compound; space group; theory; theoretical band-gap energy [eV]; lab value
ZnAl2Se4; I-42m; LC-ωPBE; 7.78; ZnAl2Se4 (I-4): band gap 3.52 eV (13 K, optical energy gap)